DFT results

1. rock-salt ZrC (Fm-3m): PBE volume 13 Å³ per atom [experiment: volume = 12.98 Å³/atom (298 K, diffraction)]
2. NaNiVO4 (Cmcm, no. 63): PBEsol (remark: doubtful) hole mass (harmonic mean over directions) 2.853 m_e, largest spin moment on one atom 1.545 μB
3. zinc-blende ZnO: rigid-ion Morse (force field) bulk modulus 152 GPa [experiment: ZnO (hexagonal, P63mc): bulk modulus = 143.5 GPa (single crystal, 293 K, Reuss value from single-crystal elastic constants)]
4. FePtNi2 (P2/m): EAM (force field) shear modulus (Hill average) 54.66 GPa, Young's modulus (Hill average) 148.9 GPa
5. Hf2GeTiO8 (P-4m2), on the lattice of Hf2ZrTiO8: PBE calculated band gap 1.0 eV
6. Cd6S5Se (P3m1, no. 156): PBE hole mass (harmonic mean over directions) 0.384 m_e, shear modulus (Hill average) 16.85 GPa, Young's modulus (Hill average) 45.78 GPa, elastic constant C11 78.82 GPa, elastic constant C12 46.00 GPa
7. Ce3In (Pm-3m, no. 221), biaxially strained by +0.75% in the (110) plane: PET-OMat-S (machine-learned potential) volume 29 Å³ per atom
8. Ba2RuSnO6 (P4/mmm, no. 123): MACE-MPA-0 (machine-learned potential) (remark: without LO-TO splitting) highest zone-center phonon frequency 621 cm⁻¹